Calculated properties

LaLi2InO4 (space group P-3m1) | r2SCAN+D3(BJ)-ATM | energy of formation -2.30 eV per atom
In2AlP2As (space group Cm) | optB86b-vdW (remark: doubtful: it includes the strain energy of another functional's geometry) | energy of formation -0.32 eV per atom
Sc2ZrN (space group Immm) | RPA@r2SCAN | energy of formation -0.92 eV per atom
Y4As3Sb (space group Cmmm) | HSE06 hybrid DFT | volume 25.8 Å³ per atom
MgPt5 (space group Cmmm) | HSE06 hybrid DFT | density of states within about 0.2 eV of the Fermi level 0.511 states/eV per atom
Fr2CsRbPt2H4 (space group Amm2) | HISS | calculated band gap 2.14 eV
MgNi3Ag2 (space group P-3m1) | PBEsol+DMFT | largest lasting moment of a d shell in the paramagnet 0.198 μB | largest instantaneous moment of a d shell 0.955 μB | mass enhancement of the quasiparticles 1.764
Mg2Zn2S3Te (space group R3m), +1.5% biaxial (0001) strain at constant perpendicular cell length | M05 | calculated smallest direct gap 2.189 eV
VAu (space group Cmmm) | DFT-LDA | volume 14.7 Å³ per atom
CuAl3As2Te2 (space group P-4m2) | BEEF-vdW | volume 26.1 Å³ per atom
Ag2Ge (space group P-1) | HSE06 hybrid DFT | density of states within about 0.4 eV of the Fermi level 0.280 states/eV per atom
LuAl2N3 (space group Imm2) | PET-OMat-S+D3(BJ) (machine-learned potential) | lowest optical phonon at the zone centre (negative if imaginary) 175.0 cm⁻¹
NaPt2Te3 (space group R-3m) | PET-OMAD-S+D3(BJ) (machine-learned potential) (remark: doubtful: it relaxed to a cell whose proportions differ from the given one's by over 8%) | shear modulus (Hill average) 9.90 GPa | Young's modulus (Hill average) 27.87 GPa | elastic constant C11 79.65 GPa | elastic constant C12 44.86 GPa | elastic constant C13 39.90 GPa | elastic constant C33 56.01 GPa
BiGaWO6 (space group P312) | RS-DDH | calculated smallest direct gap 3.032 eV
yttrium monotelluride (space group P4/nmm) | DFT (PBEsol) | density of states within about 0.2 eV of the Fermi level 0.505 states/eV per atom | mean Fermi velocity 5.682 10⁵ m/s | Drude plasma energy (mean over directions) 4.119 eV | Drude plasma energy (in the basal plane) 4.615 eV | Drude plasma energy (along c) 2.882 eV | resistivity times mean free path, ρλ (mean over directions) 18.01 10⁻¹⁶ Ω m²
NbNi2 (space group Immm) | r2SCAN+SOC | density of states within about 0.2 eV of the Fermi level 0.690 states/eV per atom
YScAg4 (space group C2/m), under biaxial strain of +0.5% in the (010) plane | r2SCAN+SOC | density of states within about 0.2 eV of the Fermi level 0.382 states/eV per atom | energy relative to the unstrained cell 0.328 meV/atom | mean in-plane stress, positive in tension 0.563 GPa
GaAl4PN4 (space group P1) | DFT (PBEsol) | mean electron mass 0.37 electron masses
magnesium oxide, uniaxial strain ε = +1.5% along [111] | DFT (PBEsol) | volume 9.5 Å³ per atom [expt.: unstrained MgO (Fm-3m): volume 9.35 Å³/atom (300 K, diffraction)]
AlRhF6 (space group R-3) | r2SCAN meta-GGA (remark: without LO-TO splitting) | top optical phonon 658 cm⁻¹
Ga5Al3N8 (space group R3m) | PET-OMAD-S (machine-learned potential) | volume 11.0 Å³ per atom
YZr2 (space group R-3m) | DFT (PBEsol) | resistivity times mean free path, ρλ (along c) 10.87 10⁻¹⁶ Ω m²
zinc-blende beryllium selenide, under biaxial strain of -2.4% in the (111) plane | SevenNet-l3i5 (machine-learned potential) | lowest optical phonon at the zone centre (negative if imaginary) 486.7 cm⁻¹
Sc3RhNi2 (space group P4/mmm) | HSE12s | calculated band gap 0.00 eV
Nb2MoO8 (space group Cmm2) | DFT (PBEsol) | lowest optical phonon at the zone centre (negative if imaginary) -280.8 cm⁻¹ | mean electronic relative permittivity 6.125 | long-wavelength refractive index (mean over directions) 2.475
CaMg2As2O8 (space group P-3) | r2SCAN meta-GGA | density 3.207 g/cm³ | mean distance to the nearest neighbour 1.764 Å | lattice constant a 5.348 Å | lattice constant c 7.661 Å | mean distance from the As site to its 4 nearest neighbours 1.685 Å
RbLi2InCl6 (space group R-3) | PET-MAD-S 1.6 (machine-learned potential) | elastic constant C44 4.24 GPa | Poisson's ratio (Hill average) 0.314 | longitudinal speed of sound in a polycrystal 3.274 km/s | transverse speed of sound in a polycrystal 1.704 km/s | elastic Debye temperature 187.3 K
D03 Mg3La | HSE06 hybrid DFT (remark: doubtful: it includes the strain energy of another functional's geometry) | energy of formation -0.19 eV per atom [expt.: formation enthalpy -53.6 kJ/mol]
CoNi5 (space group P2/m) | MEAM (force field) | volume 11.0 Å³ per atom
ScMnRuSi2 (space group I-4m2) | DFT-LDA | density of states within about 0.4 eV of the Fermi level 0.640 states/eV per atom | spin polarisation near the Fermi level -15.05 % | largest spin moment on one atom 2.393 μB
Pb4Se3S (space group Cm) | r2SCAN meta-GGA | mean electron mass 0.30 electron masses
TaAgCu4 (space group F-43m) | DFT (PBEsol) | density of states within about 0.2 eV of the Fermi level 0.256 states/eV per atom | shear modulus (Hill average) 87.49 GPa | Young's modulus (Hill average) 226.9 GPa | elastic constant C11 283.6 GPa | elastic constant C12 137.2 GPa | elastic constant C44 98.54 GPa